Calculated properties

Within DFT (PBE), MnMoO4 [Cmmm] (at p = 5 GPa) is found to have a mean density of states in a window of roughly ±0.2 eV centred on E_F of 0.506 states/eV per atom, a spin polarisation near the Fermi level of -34.48 % and a largest local magnetic moment (spin contribution) of 2.689 Bohr magnetons.
rutile (TiO2) (ε_biax = +1% in the (001) plane, all other strains zero) was studied in r2SCAN+D3(BJ), where its energy relative to the unstrained structure equals 3.128 meV per atom and its average in-plane normal stress (+ tensile, − compressive) equals 4.720 GPa.
Bi4S3Te3 [C2/m] was studied in r2SCAN+D3(BJ), where its mean radius of the first coordination shell around the bismuth site equals 2.929 Å.
Within DFT (PBE), vacancy-ordered double perovskite PtRb2Br6 is found to have a mean atomic volume of 34.5 A^3/atom.
TiGe [P63/mmc] was studied in DFT (PBE), where its mass per unit volume equals 4.617 g/cm^3, its average nearest-neighbor distance equals 2.531 Å, its unit cell dimension a equals 4.446 Å, its unit cell dimension c equals 5.063 Å and its ⟨d⟩ from the Ti site to its 4 NNs equals 2.549 Å. When TiGe (orthorhombic, Pmm2) is measured, the density is 5.86 g/cm³.
Within DFT (PBEsol), AlPO4 [I-4] (-0.75% biaxial strain in the (001) plane) is found to have a hole effective mass (harmonic mean over directions) of 4.629 m₀, an energy relative to the unstrained structure of 0.215 meV per atom and an average in-plane normal stress (+ tensile, − compressive) of -0.243 GPa.
An isolated sheet of GaIn3Se3S (in-plane ε_xx = ε_yy = -1.5%) was studied in DFT (PBEsol), where its hole effective mass (harmonic mean over directions) equals 0.293 m₀, its energy relative to the unstrained structure equals 3.832 meV per atom and its mean in-plane 2D stress (positive = tensile) equals -1.232 N/m.
TiSiO4 [P2] (-2.4% uniaxial strain along [010]) was studied in SevenNet-0 (machine-learned potential), where its mean atomic volume equals 16.6 A^3/atom.
B6N5As [R32] (at 4.5 GPa) was studied in GW (G0W0 from PBE), where its calculated band gap equals 2.35 eV.
C15 ScIr2 [Fd-3m] was studied in PW91, where its calculated band gap equals 0.00 eV. When ScIr2 (Fd-3m) is measured, the band gap is 0 eV (C15, a metal, no gap).
Within DFT (PBE), alpha-cristobalite GeO2 is found to have a calculated band gap of 2.88 eV. Measurements on GeO2 (rutile, P42/mnm) find a band gap of 4.68 eV.
BaSnN3 [Pm-3m] (at 3 GPa) was studied in DFT (PBE), where its unit cell dimension a equals 4.257 Å, its mass per unit volume equals 6.418 g/cm^3, its average nearest-neighbor distance equals 2.305 Å, its minimum first-shell distance around N equals 2.128 Å, its maximum distance from N to its first-shell neighbors equals 2.128 Å and its volume strain ε_V equals -2.636 %.
Within DFT-LDA, Bi3Te2Se [P3m1] (-4.5% [1-100] uniaxial strain, lateral dimensions fixed) is found to have an energy relative to the unstrained structure of 19.36 meV per atom and a uniaxial stress σ (positive in tension) of -4.615 GPa.
Within hybrid DFT (HSE06), Ru2PbSrO6 [Pmma] (Pmma chemical order, 67% hetero-pairs) is found to have a calculated band gap of 0.00 eV.
Within rev-vdW-DF2, SnGeSSe [Pmn21] is found to have a formation energy per atom of -0.42 eV/atom.
Ru6NbTa [P4/mmm] (ε_biax = +1.5% in the (100) plane, all other strains zero) was studied in PET-OMat-S (machine-learned potential), where its energy relative to the unstrained structure equals 10.63 meV per atom and its average in-plane normal stress (+ tensile, − compressive) equals 7.422 GPa.
SnGe3O8 [P2] (+2% [001] uniaxial strain, lateral dimensions fixed) was studied in DFT (PBEsol) (remark: doubtful), where its hole effective mass (harmonic mean over directions) equals 2.008 m₀.
Within DFT-LDA, ZnMgO2 [R-3m] (under biaxial strain of -0.5% in the (0001) plane) is found to have an out-of-plane strain ε_⊥ for the (0001) orientation of 0.321 %.
An isolated sheet of MoWS2Te2 (in-plane ε_xx = ε_yy = +2%) was studied in HSE06@PBE, where its electron affinity equals 3.80 eV.
carobbiite (KF) (-1% uniaxial strain parallel to [001]) was studied in DFT (PBEsol), where its calculated smallest valence-to-conduction band gap at the same k-point equals 6.145 eV. Experiment gives unstrained KF (Fm-3m) a band gap of 10.9 eV.
Ti2LaKO6 [Amm2] was studied in MACE-MPA-0 (machine-learned potential), where its mean atomic volume equals 12.3 A^3/atom.
Ni3Pd [Cmmm] (-1% uniaxial strain parallel to [001]) was studied in DFT (PBE), where its mean atomic volume equals 12.1 A^3/atom.
Within DFT (r2SCAN), LiSbS3 [R3c] (remark: doubtful: it includes the strain energy of another functional's geometry) is found to have a formation energy per atom of -0.47 eV/atom.
GaP [F-43m] (using the InP cell parameters) was studied in GFN1-xTB (tight binding) (remark: without LO-TO splitting), where its highest optical phonon frequency at Γ equals 224 cm-1. Experimentally, unstrained GaP (zinc blende, F-43m) has a highest zone-centre phonon of 367.3 cm⁻¹ (300 K, Raman scattering).
Within DFT (PBEsol), Pb2SeSO6 [Pm] is found to have an electron band mass of 0.56 m₀.
Within DFT (PBE), Cd2SnCuO4 [Pmm2] is found to have a mean atomic volume of 15.1 A^3/atom.
Within DFT (PBEsol), HfTiSi4 [Amm2] is found to have a unit cell dimension a of 3.598 Å, a unit-cell parameter b of 3.585 Å, a unit cell dimension c of 13.88 Å, a mass per unit volume of 6.283 g/cm^3, an average nearest-neighbor distance of 2.521 Å and a minimum first-shell distance around Ti of 2.593 Å.
Within GW (G0W0 from PBEsol), wurtzite SiGe [P63mc] is found to have a calculated band gap of 0.89 eV. As measured, Si0.5Ge0.5 (alloy, amorphous) has an optical gap of 1.43 eV (film, hydrogenated a-Si,Ge:H, about 50 at.% Ge, magnetron sputtered, Tauc plot).
TiBiLa2O6 [R3] was studied in DFT (PBEsol), where its formation energy per atom equals -2.75 eV/atom.
CuPdCoFe [Pmmm] (under biaxial strain of -3% in the (001) plane) was studied in LAK, where its mean density of states in a window of roughly ±0.2 eV centred on E_F equals 0.505 states/eV per atom, its average v_F equals 3.991 10⁵ m/s, its spin polarisation near the Fermi level equals -60.03 % and its largest local magnetic moment (spin contribution) equals 3.198 Bohr magnetons.
Within DFT (PBEsol), Mg3Ca3N4 [P2/m] (remark: doubtful: it includes the strain energy of another functional's geometry) is found to have a formation energy per atom of -0.77 eV/atom.
Within DFT (r2SCAN), Ga2AlYN4 [I-4] (+1.6% uniaxial strain parallel to [001]) is found to have a calculated band gap of 2.44 eV.